Formula; Space group; System; Method; Remark; Mean atomic volume [Å3/atom]; expt.
Cu2TiSeTe2; Cmc21; -1.5% uniaxial strain along [010]; PBEsol; -; 20.3; -
Sn3SeTe2; I4/mmm; at 3 GPa; r2SCAN; -; 29.0; -
C28H16S2; P2_1/c; at 3 GPa; HSE06+D3(BJ); -; 8.6; C28H16S2 (P21/c) at ambient pressure: volume 10.14 Å³/atom (113 K, diffraction)
C7H6ClNO4S; P-1; -1% axial strain in the [001] direction; r²SCAN+D3(BJ); -; 10.8; unstrained C7H6ClNO4S (P-1): volume 11.39 Å³/atom (298 K, diffraction)
Ba2NbIrO6; Fm-3m; -; HSE06; -; 13.2; -
MgZnSSe; P2/m; -; r2SCAN; -; 18.3; -
CeZnIn; P63/mmc; +1.5% biaxial strain in the (11-20) plane; r2SCAN; doubtful: it relaxed to a cell whose proportions differ from the given one's by over 8%; 24.5; -
CrTi5ZrN7; R3m; -; PBEsol; -; 9.5; -
NaLi2AcSb2; P-3m1; -; HSE06; -; 25.7; -
TaRh2Al; P4/mmm; -1% axial strain in the [110] direction; PET-MAD-S 1.6 (machine-learned potential); -; 14.5; -
NbS2; C2/m; -; r²SCAN+D3(BJ); doubtful: the cell's symmetry or starting geometry may have kept it from a lower structure; 19.2; -
Pb2SnHgTe4; P2/m; -; PBEsol; -; 31.2; -
PdSe; Fm-3m; -; vdW-DF2; -; 21.2; PdSe (P42/mbc): volume 19.50 Å³/atom (153 K, diffraction)
Ru3Co2Al5; R-3m; at 3 GPa; OFR2; -; 12.3; -
MoCo7; P-6m2; -; MACE-MPA-0 (machine-learned potential); -; 11.3; -
Fe3B; I-42m; -1.2% biaxial strain in the (100) plane; HSE06; doubtful; 10.3; -
Rh3Pd5; I-4m2; -; PBEsol; -; 14.2; -
NiIrCu6; P4/mmm; ε_biax = +1% in the (001) plane; r2SCAN; -; 11.8; -
delafossite CuAlO2; R-3m; +1% axial strain in the [1-100] direction; HSE06; -; 10.0; unstrained CuAlO2 (R-3m): volume 10.04 Å³/atom (diffraction)
MgZrF6; P4/mmm; -; HSE06; -; 16.8; -
Mg2InO4; I4/mmm; -; MACE-MPA-0 (machine-learned potential); -; 13.5; -
HfAg8; I4/mmm; -; r2SCAN; -; 17.7; -
AgIrCu2Al2; Fmm2; -; optB88-vdW; -; 15.6; -
Hf5Pt3; P4/mmm; -; r2SCAN; -; 19.0; -
Pt6CuSb; I4/mmm; -; PBEsol; -; 15.3; -
MnV2Te4; Cm; -; PET-OMat-S (machine-learned potential); doubtful: it relaxed to a cell whose proportions differ from the given one's by over 8%; 24.7; -
CO2; P4_2/mnm; at 1 GPa; HSE06+D3; -; 13.7; CO2 (Pa-3) at ambient pressure: volume 14.82 Å³/atom (150 K, diffraction)
HfSSe; P63mc; +0.75% uniaxial strain along [1-100]; rev-vdW-DF2; -; 23.8; -
CuCd2AlTe4; I-42m; -; PBEsol; -; 30.4; -
MnCo3Te2Se2; Cmm2; -; PBEsol; -; 18.9; -
α-SeO2; -; -; PET-OMAD-S+D3(BJ) (machine-learned potential); -; 14.0; volume 14.58 Å³/atom (139 K, diffraction)
Fe5Ni6Ga; C2/m; -; MACE-MPA-0 (machine-learned potential); -; 11.6; -